With r2SCAN, we obtain for TiNiBe2 in Fm-3m a net magnetization of 0.0 μB/atom.
With r2SCAN, we obtain for ScRh5P in P4/mmm a photon-energy span of the hyperbolic band of 0.00 eV, a C* (CIE L*C*h) of 5, a lightness index L* of 80, a color coordinate a* of 1, a b* component in CIE L*a*b* color space of -4 and a lowest principal plasma energy of 4.37 eV.
Calculations on rocksalt LiCl with r2SCAN yield a cell volume per atom of 17 A^3/atom. In the lab, LiCl (Fm-3m) shows a volume of 17.00 Å³/atom (diffraction).
Calculations on WOBr3 in P4_2/mnm with r2SCAN yield a net magnetization of 0.0 μB/atom.
Calculations on Pb2OClF in Cmme with r2SCAN yield a static εr of 24.
With r2SCAN+rVV10, we obtain for GeO2 in P-3m1 a net magnetization of 0.0 μB/atom.
Calculations on LiSmSe2 in P3m1 with PBEsol yield a ΔE(f → empty bands) in the Hubbard-I limit of 6.5 eV.
Calculations on SnIr2Te4 in Fd-3m with r2SCAN+rVV10 yield a calculated bandgap energy of 0.0 eV.
Calculations on NaHS in R3m with r2SCAN yield a D_calc of 1.84 g/cm3, an energy above the lowest-energy combination of other phases of -87 meV/atom and a cohesive energy of the solid of 2.93 eV per atom. As measured, NaHS (rhombohedral, R-3m) has a density of 1.79 g/cm³.
Calculations on Hg4In7 in P4/mmm with r2SCAN yield a cell volume per atom of 26 A^3/atom.
With Boltzmann equation in PET-MAD, on a structure that the potential relaxed and DFT didn't, we obtain for RbSrBi in P4/nmm (temperature: 300) an average phonon thermal conductivity at 300 K from Boltzmann transport with an ML potential of 0.74 W/(m K), a lattice contribution to the thermal conductivity at 300 K, maximum over all directions (Boltzmann transport, machine-learnt potential) of 0.88 W/(m K), a smallest eigenvalue of κ_lat (ML potential, phonon BTE, T = 300 K) of 0.47 W/(m K), a ratio of largest to smallest principal lattice thermal conductivity at 300 K from the phonon Boltzmann equation with a machine-learnt potential of 1.89, an average isotopically pure lattice thermal conductivity at 300 K (BTE, machine-learning potential) of 0.75 W/(m K) and a MLIP-BTE average phonon linewidth normalized by frequency at 300 K of 4.2 %.
With r2SCAN, of the electrons alone, at long wavelengths, we obtain for Ba3Sr2CaO6 in Pmm2 a real part of the refractive index of 1.926 and a linear birefringence of 0.016.
Calculations on ThBiSb in P4/nmm with isotropic Eliashberg theory in r2SCAN yield a r2SCAN superconducting transition temperature from isotropic Eliashberg theory of 0.0 K.
Calculations on La2YbPb in P4/mmm with r2SCAN yield a formation energy from the elements of -0.5 eV per atom.
Calculations on Na7Te2F3 in P4/mmm with a learned potential, on a structure that the potential relaxed and DFT didn't yield an equilibrium volume V0 from ML force field relaxation only (no DFT relaxation) of 19.28 A^3/atom, an energy of formation ΔEf from a machine-learned interatomic potential at the geometry optimized with that potential rather than DFT of -2.007 eV per atom and a ΔE_MLIP vs. competing phases (MLIP-relaxed, not DFT-relaxed) of 36 meV/atom.
With r2SCAN, we obtain for ordered Na0.5Li1.5Hg in P6/mmm a cell volume per atom of 22 A^3/atom.
Calculations on Hf2NbN3 in R3m with r2SCAN yield a cell volume per atom of 11 A^3/atom.
Calculations on KCu4P2 in R-3m with PBE yield a formation energy from the elements of -0.2 eV per atom.
Calculations on La3Sb5O12 in I-43m with r2SCAN (remark: without LO-TO splitting) yield a top zone-centre optical mode of 676 cm-1.
With r2SCAN, we obtain for WO3 in P63cm a formation energy from the elements of -2.3 eV per atom. When WO3 (yellow, P21/c) is measured, the formation enthalpy is -200.8 kcal/mol (298 K).
Calculations on MgFeB2 in Pnma with a learned potential, at 300 K with vibrations, on a structure that the potential relaxed and DFT didn't yield a finite-temperature volume V at 300 K (MLIP, vibrations included) of 9.86 A^3/atom.
Calculations on Rb4(N3)3I in P4/mbm with HSE06 yield a calculated Eg (direct) of 5.39 eV.
Calculations on DyCu2S2I in P-3m1 with r2SCAN yield a cell volume per atom of 24 A^3/atom.
With r2SCAN, we obtain for YCu2 in Imma a net magnetization of 0.0 μB/atom.